Calculations on Ta (Im-3m) (+1.5% biaxial strain in the (110) plane) with optB88-vdW yield a volume of 18.4 Å³/atom. Experiment gives unstrained Ta (Im-3m) a volume of 18.01 Å³/atom (diffraction). With GGA-PBEsol, we obtain for Ga5AsSb4 (I-4m2) a volume of 27.9 Å³/atom. Calculations on HfPtS4 (P2/m) with r2SCAN+D3(BJ) yield a volume of 20.6 Å³/atom. Calculations on KCu4Se3 (P4/mmm, tetragonal) (uniaxial strain ε = -1.2% along [100]) with GGA-PBEsol yield a volume of 18.8 Å³/atom.